First-principles data

r2SCAN predicts that In$_{4}$Al$_{2}$NSbAs$_{4}$ in Pm (+1% axial strain in the [100] direction) has a length of lattice vector a of 7.266 Å, a b-axis length of 4.085 Å, a lattice parameter c of 10.16 Å, a density of 5.223 g cm⁻³, an average distance from each atom to its closest neighbor of 2.428 Å and a minimum distance from N to its nearest neighbors of 2.180 Å.
r2SCAN predicts that SiN2 in Pa-3 (-1% uniaxial strain along [111]) has a length of lattice vector a of 4.428 Å, a density of 4.293 g cm⁻³, an average distance from each atom to its closest neighbor of 1.608 Å, a minimum distance from N to its nearest neighbors of 1.466 Å, a first-shell N bond distance (max.) of 1.470 Å and an average lateral strain of 0.087 %. In experiments on unstrained SiN2 (Pa-3), a = 4.437 Å.
r2SCAN predicts that Mg$_{2}$ZrTi in P4mm has a length of lattice vector a of 2.987 Å, a lattice parameter c of 9.561 Å, a density of 3.653 g cm⁻³ and an average distance from each atom to its closest neighbor of 2.982 Å.
r2SCAN predicts that Mg3ZnO4 in Cmmm (+2.4% biaxial strain in the (001) plane) has a length of lattice vector a of 6.102 Å, a b-axis length of 8.633 Å, a lattice parameter c of 2.950 Å, a density of 4.323 g cm⁻³, an average distance from each atom to its closest neighbor of 2.117 Å and a minimum distance from Mg to its nearest neighbors of 2.100 Å.